First-principles data

| crystal | symmetry | case | experiment | functional | theoretical band gap [eV] |
|---|---|---|---|---|---|
| In5AlN6 | P31m | - | - | HSE06@PBE | 1.21 |
| CoNiAl2 | P4/mmm | - | - | optB86b-vdW | 0.00 |
| beta-gallium(II) sulfide | - | - | band gap 2.5 eV | HSE06 hybrid DFT | 2.28 |
| ordered Sc0.5Al0.5N | P4/mmm, tetragonal | sheared by +3% between the [100] and [001] axes | - | GW (G0W0 from PBE) | 1.71 |
| MnBr2 | C2/m | +1.5% shear strain between [010] and [001] | MnBr2 (P-3m1): band gap 4.4 eV (film, 1 layer, 1.7 K, scanning tunnelling spectroscopy) | DFT-LDA | 1.61 |
| ordered Mg0.5Zn0.5O | P3m1, trigonal | ε_biax = +3% in the (11-20) plane | Mg0.5Zn0.5O (alloy): band gap 4.5 eV (film, metastable solid solution) | DFT-LDA | 1.72 |
| ordered Si0.5Ge0.25Sn0.25 | P3m1, trigonal | uniaxially strained by +2.25% along [11-20] | - | DFT-LDA | 0.00 |
| Cd6S2Se3Te | P31m, trigonal | uniaxially strained by +2.4% along [0001] | - | HSE06@PBE | 1.55 |
| PbZrO3 (lead zirconate) | Pnma, orthorhombic | - | - | PW91 | 2.73 |
| PbCd5SeTe5 | P3m1 | - | - | DFT (PBE) | 0.50 |
| matlockite-type BaFI | P4/nmm, tetragonal | uniaxially strained by +0.8% along [100] | - | HSE06@PBE | 4.81 |
| NbBiC2 | P63mc, hexagonal | under an applied pressure of 2 GPa | - | HSE06+D3(BJ)-ATM | 0.52 |
| ordered Sn0.75Si0.25C | P-43m, cubic | ε_biax = +0.5% in the (001) plane | - | HSE06@PBE | 2.31 |
| AgCu2Ge | Pm | -1.5% uniaxial strain along [010] | - | r2SCAN meta-GGA | 0.00 |
| LiAsF6 (lithium hexafluoroarsenate) | R-3, rhombohedral | - | - | r2SCAN meta-GGA | 6.44 |
| AlSb (aluminum antimonide) | - | - | band gap 1.6 eV | PBE0 | 2.48 |
| ordered Ga0.4Al0.6As | I-4m2, tetragonal | - | - | HSEsol | 1.73 |
| TiHfPb2O6 | P4mm, tetragonal | P4mm before relaxation | - | DFT-LDA | 2.32 |
| CaBaOSe | P4/mmm, tetragonal | - | - | WC | 1.48 |
| In2PAs | Cm | - | - | HSE06 hybrid DFT | 0.87 |
| ordered Al1.5Ga0.5O3 | R-3, rhombohedral | - | Al1.5Ga0.5O3 (alloy, R-3c): band gap 7.88 eV (film, XPS energy-loss onset) | HSE06@PBE | 6.65 |
| MoTe2 (molybdenum ditelluride) | - | 2D form | - | DFT (PBE) | 1.08 |
| ordered GaP0.8As0.2 | R3m, rhombohedral | - | GaP0.8As0.2 (alloy, F-43m): band gap 2.2 eV (300 K) | revPBE+D3(BJ) | 1.37 |
| GeSnO3 | Pm-3m, cubic | - | - | DFT-LDA | 1.74 |